Calculated properties

When PbS (Fm-3m) is measured, the shear modulus is 32.6 GPa (galena), the Young's modulus is 71.5 GPa (galena), the C11 is 126.1 GPa (rock salt, 300 K), the C12 is 29.8 GPa (galena, single crystal, 298 K), the C44 is 25 GPa (single crystal) and the Poisson's ratio is 0.276 (isotropic average of measured elastic constants).
Q: What does PBEsol give for rocksalt lead(II) sulfide?
A: The G_Hill is 32.08 GPa, the E_VRH is 81.56 GPa, the C11 is 144.6 GPa, the C12 is 16.78 GPa, the C44 is 19.44 GPa and the isotropic Poisson ratio (VRH) is 0.271.

Task: estimate the MACE-MPA-0+D3(BJ) (machine-learned potential) result for La4Pt4BiSb3 (P-43m).
Answer: G_Hill 29.66 GPa, E_VRH 80.77 GPa, frequency of the highest optical mode at Γ in the computed cell 149.3 1/cm, energy of mixing ΔE_mix (reference states: LaPtBi and LaPtSb, both in space group F-43m) -0.467 meV per atom, isotropic Poisson ratio (VRH) 0.362 and polycrystalline P-wave velocity 3.663 km/s